We ran DFT-LDA on h-BN [P63/mmc] (-2.4% biaxial strain in the (0001) plane) and found that its electron effective mass is 0.51 electron masses.
We ran DFT (PBE) on LiBiTiSnO<sub>6</sub> [R3] and found that its electron effective mass is 4.15 electron masses.
We ran DFT-LDA on K<sub>2</sub>PbSnICl<sub>5</sub> [Pmmm] and found that its electron effective mass is 0.21 electron masses.
We ran DFT (PBE) on Zn<sub>3</sub>SSe<sub>2</sub> [Cmc2<sub>1</sub>] and found that its electron effective mass is 0.12 electron masses.
When YAlO<sub>3</sub> (yttrium orthoaluminate) [R-3] is calculated with RPBE (remark: doubtful), the electron effective mass is 0.54 electron masses.
We ran DFT (PBE) on HfSiO<sub>4</sub> (hafnium silicate) [P2] (-0.75% axial strain in the [010] direction) and found that its electron effective mass is 0.58 electron masses.
We ran DFT (PBEsol) on KCs<sub>3</sub>BrICl<sub>2</sub> [P4/mmm] and found that its electron effective mass is 0.40 electron masses.
When 4H-Si [P63/mmc] is calculated with DFT (PBEsol), the electron effective mass is 0.30 electron masses. In experiments on Si (Fd-3m), the electron mass is 0.191 mₑ (the transverse mass).
We ran DFT-LDA on diopside (calcium magnesium metasilicate) [C2/c] and found that its electron effective mass is 0.45 electron masses.
When Ga<sub>4</sub>Al<sub>4</sub>As<sub>7</sub>Sb [Pm] (-3% axial strain in the [001] direction) is calculated with DFT (PBEsol), the electron effective mass is 0.06 electron masses.
We ran DFT (PBE) on Ge<sub>3</sub>N<sub>4</sub> (germanium nitride) [P31c] ((0001) biaxial strain, ε = -0.8%) and found that its electron effective mass is 0.25 electron masses.
When AlPS<sub>4</sub> (aluminum thiophosphate) [I-4] is calculated with TPSS, the electron effective mass is 0.89 electron masses.
When Mg2ZnHgSTe3 [Pmm2] (-0.5% biaxial strain in the (001) plane) is calculated with r2SCAN meta-GGA, the electron effective mass is 0.15 electron masses.
We ran DFT (PBEsol) on Pb<sub>2</sub>ZrTiO<sub>6</sub> (PZT 50/50) [P4/mmm] (initial space group P4/mmm) and found that its electron effective mass is 0.27 electron masses.
When Ag<sub>2</sub>ZnSnS<sub>4</sub> (silver zinc tin sulfide) [Pmn2<sub>1</sub>] is calculated with DFT-LDA, the electron effective mass is 0.10 electron masses.
We ran DFT-LDA on W<sub>3</sub>MoO<sub>12</sub> [I4mm] (+1% axial strain in the [110] direction) (remark: doubtful) and found that its electron effective mass is 0.22 electron masses.